## AsMg$_{2}$Ni$_{4}$P$_{3}$ (space group Amm2), shear strain of +3.6% between the [100] and [001] directions
PBEsol+DMFT results
largest lasting moment of a d shell in the paramagnet: 0.055 μB
largest instantaneous moment of a d shell: 0.956 μB
mass enhancement of the quasiparticles: 1.184

## Ag$_{2}$AuC$_{6}$Na$_{3}$ (space group C2/m)
evGW0@r2SCAN results
calculated band gap: 2.8 eV

## Mo$_{2}$NbTa$_{4}$ (space group Cmmm)
HSE06 results
volume: 18 Å³ per atom

## rock-salt MgSe (space group Fm$\bar{3}$m), uniaxial strain ∥ [001]: +2.4%, transverse dimensions constant
HSE06 results
calculated band gap: 2.5 eV
experiment: unstrained MgSe (zinc blende, F-43m): band gap = 4.05 eV (300 K)

## SnHgSeTe (space group Pmc21)
rVV10 results
formation energy: -0.2 eV per atom

## O$_{4}$SnSr$_{2}$ (space group Cmce), biaxial ε$_{∥}$ = -3%, (100) plane
PBEsol results
volume: 14 Å³ per atom

## CaGaZn$_{3}$ (space group I4mm)
PBEsol results
resistivity times mean free path, ρλ (in the basal plane): 9.837 10⁻¹⁶ Ω m²
resistivity times mean free path, ρλ (along c): 10.06 10⁻¹⁶ Ω m²
Poisson's ratio (Hill average): 0.315
longitudinal speed of sound in a polycrystal: 4.268 km/s
transverse speed of sound in a polycrystal: 2.220 km/s
elastic Debye temperature: 280.8 K

## Li3Tl2Br5 (space group C2/m), +1% biaxial strain in the (001) plane, other dimensions held
r2SCAN results
remark: without LO-TO splitting
highest zone-center phonon: 336 cm⁻¹

## GeHfO$_{4}$ (space group I4$_{1}$/amd)
r2SCAN results
shear modulus (Hill average): 98.19 GPa
Young's modulus (Hill average): 257.4 GPa
elastic constant C11: 404.1 GPa
elastic constant C12: 89.64 GPa
elastic constant C13: 149.5 GPa
elastic constant C33: 470.7 GPa

## MoSi (space group Pm$\bar{3}$m)
LDA results
volume: 14 Å³ per atom

## Cl$_{2}$CsCu$_{2}$I (space group P2$_{1}$/m)
PBEsol results
calculated band gap: 2.1 eV

## Au$_{3}$Pt (space group C2/m)
HSE06 results
calculated band gap: 0.0 eV

## MgGeSbAsO8 (space group Cm)
MACE-MPA-0 (machine-learned potential) results
volume: 12 Å³ per atom

## Tl4SbPBi2 (space group I-4)
PBEsol results
formation energy: 0.2 eV per atom

## SrNbSbO6 (space group Cm), on the lattice of BaNbSbO6
PBEsol results
static dielectric constant: 14

## CaCu$_{4}$Pd (space group F$\bar{4}$3m), with the lattice vectors of CaPdAg$_{4}$
HSE06 results
remark: without LO-TO splitting
highest zone-center phonon: 138 cm⁻¹

## Ba4AsBiO (space group I4mm)
HISS results
electron effective mass: 0.26 electron masses

## Fe$_{2}$PbRh$_{4}$Sn (space group Cmmm)
r2SCAN results
calculated band gap: 0.0 eV

## Nb4Se7S (space group R3m)
HSE06+D3(BJ) results
calculated band gap: 0.0 eV

## Hf$_{2}$Se$_{3}$Te$_{3}$Ti (space group P3m1), ε_[11$\bar{2}$0] = +1.5%, uniaxial
HSE06+D3(BJ) results
density of states within about 0.2 eV of the Fermi level: 0.171 states/eV per atom
energy relative to the unstrained cell: 1.601 meV/atom
uniaxial stress, positive in tension: 1.375 GPa

## BaNaO$_{6}$Zr$_{2}$ (space group P4/mmm)
HSE06 results
calculated band gap: 0.0 eV

## AsCdSbSr$_{2}$ (space group Cmc2$_{1}$), biaxial ε$_{∥}$ = +1%, (010) plane
HSE06 results
calculated band gap: 0.9 eV

## cubic double perovskite NbO$_{6}$Pb$_{2}$Sc
HSE06 results
calculated smallest direct gap: 3.666 eV
experiment: NbO6Pb2Sc (alloy, Pm-3m): band gap = 3.2 eV (optical absorption edge)

## D022 Al$_{3}$Nb, ε_[100] = -1%, uniaxial
r2SCAN results
lattice constant c: 8.588 Å
density: 4.603 g/cm³
mean distance to the nearest neighbour: 2.702 Å
shortest distance from Nb to its first shell of neighbours: 2.702 Å
longest distance from Nb to its first shell of neighbours: 2.884 Å
mean transverse strain: 0.237 %
experiment: unstrained Al3Nb (DO22, I4/mmm): density = 4.5 g/cm³ (approximate); unstrained Al3Nb (I4/mmm): a = 3.845, c = 8.601 Å (diffraction)

## La$_{2}$O$_{6}$PbSn (space group R$\bar{3}$)
PET-MAD-S 1.6 (machine-learned potential) results
bulk modulus: 91 GPa

## Ta3Cr (space group P4/mmm), +2% biaxial strain in the (100) plane
LDA results
remark: without LO-TO splitting
highest zone-center phonon: 259 cm⁻¹

## SrPbSO6 (space group P312), on the lattice of CaPbSO6
HSE06 results
calculated band gap: 3.4 eV

## Hg2ZnSeTe2 (space group Imm2), -2.4% uniaxial strain along [100]
HSE06 results
calculated band gap: 0.3 eV

## Bi$_{3}$O$_{2}$S$_{3}$ (space group I4/mmm), ε_[100] = +3%, uniaxial
PET-OMAD-S+D3(BJ) (machine-learned potential) results
remark: without LO-TO splitting
highest zone-center phonon: 524 cm⁻¹

## N$_{2}$NbTiZr$_{2}$ (space group Amm2), with the lattice vectors of HfZr$_{2}$TiN$_{2}$
MS0 results
calculated band gap: 0.0 eV

## wurtzite FH$_{4}$N, external pressure of 6 GPa
TPSSh results
calculated band gap: 7.8 eV

## IrNbPb (space group F$\bar{4}$3m)
DD-PBE0 results
calculated band gap: 0.9 eV